Ag2Pb2Se3 (space group C2/m) by TM (remark: doubtful: it relaxed to a cell whose proportions differ from the given one's by over 8%) → energy of formation -0.28 eV per atom
ReB2 (space group R-3m), -0.8% biaxial strain in the (10-10) plane by PET-OMAD-S (machine-learned potential) → volume 8.7 Å³ per atom [experimental value: unstrained ReB2 (P63/mmc): volume = 9.08 Å³/atom (diffraction)]
TiNb5Fe4Pd2 (space group I4/mmm) by MACE-MPA-0 (machine-learned potential) → energy of formation -0.18 eV per atom
PbCu2O2 (space group I41/amd) by HSE06 → density 8.022 g/cm³, mean distance to the nearest neighbour 1.968 Å, lattice constant a 5.539 Å, lattice constant c 9.887 Å, mean distance from Pb to its 6 nearest neighbours 2.682 Å
HCoO2 (space group Cmc21) by rVV10 → energy of formation -1.17 eV per atom
Sr2AgAuNi2Si4 (space group C222) by r2SCAN → energy of formation -0.41 eV per atom
Sc2SeP (space group R3m) by PBEsol → energy of formation -1.65 eV per atom
LaSc2InN4 (space group I4/mmm), on the lattice of YSc2InN4 by vdW-DF → density of states within about 0.2 eV of the Fermi level 0.188 states/eV per atom
NiAl3 (space group Cmcm) by HSE06 → computed band gap 0.00 eV [experimental value: NiAl3 (Pnma): band gap = 0 eV (metallic, no gap)]
ZrRhNiZn (space group F-43m) by r2SCAN-L → energy of formation -0.53 eV per atom
2H-SiC (space group P63mc), -4.5% uniaxial strain along [0001] by PBEsol → energy relative to the unstrained cell 36.72 meV/atom, uniaxial stress, positive in tension -25.14 GPa
AgCuIn2Se2S2 (space group P1) by r2SCAN → density 5.287 g/cm³, mean distance to the nearest neighbour 2.413 Å, lattice constant a 5.805 Å, lattice constant b 5.809 Å, lattice constant c 7.080 Å, mean distance from Se to its 4 nearest neighbours 2.583 Å
K6OTe2 (space group Fm-3m) by r2SCAN → volume 33.8 Å³ per atom
Mo2Nb2CN3 (space group Pmm2) by r2SCAN → density of states within about 0.2 eV of the Fermi level 0.264 states/eV per atom
CaZnSn (space group C2/m) by PBEsol → energy of formation -0.49 eV per atom
Ag2CdSiTe4 (space group I-42m) by PET-MAD-S 1.6+D3(BJ) (machine-learned potential) (remark: without LO-TO splitting) → top optical phonon 345 cm⁻¹